{"formula": "ordered CuIn₀.₅Al₀.₅S₂", "sg": "I-4, no. 82", "xc": "DFT-PBEsol", "enthalpy of formation [eV per atom]": -0.68}
{"formula": "Au₂CdSiTe₄", "sg": "I-42m, no. 121", "xc": "optB88-vdW", "calculated energy band gap [eV]": 0.00}
{"formula": "orthorhombic InS", "sg": "Pnnm", "xc": "r2SCAN+D3(BJ)", "cell length b [Å]": 10.70, "unit-cell parameter c [Å]": 3.953, "density [g/cm^3]": 5.126, "avg. NN distance r_NN [Å]": 2.519, "minimum distance from In to any other atom [Å]": 2.519, "expt.": "a = 4.451, b = 10.65, c = 3.946 Å (orthorhombic, single crystal, 275 K, single-crystal X-ray diffraction, on the paper's own axes), density = 5.2 g/cm³ (orthorhombic, 298 K)"}
{"formula": "intermetallic ZrIrRhIn", "sg": "I-4m2, no. 119", "xc": "DFT-PBEsol", "Debye temperature Θ_D from the average sound velocity [K]": 344.2}